{"formula": "orthorhombic TeO3", "sg": "No. 62", "xc": "HSE", "calculated smallest direct gap [eV]": 2.94, "calculated energy gap including spin-orbit interaction [eV]": 2.93, "lab value": "TeO3 (R-3c): band gap 3.1 eV (reanalysis of a published diffuse reflectance spectrum)"}
{"formula": "monoclinic Ac5Sb4F3", "sg": "No. 5", "xc": "r2SCAN+rVV10", "calculated smallest direct gap [eV]": 0.77}
{"formula": "CaNb2O4", "sg": "Pnma", "xc": "HSE", "calculated smallest direct gap [eV]": 0.38}
{"formula": "monoclinic W3TeS5", "sg": "No. 12", "xc": "HSE", "calculated smallest direct gap [eV]": 1.60}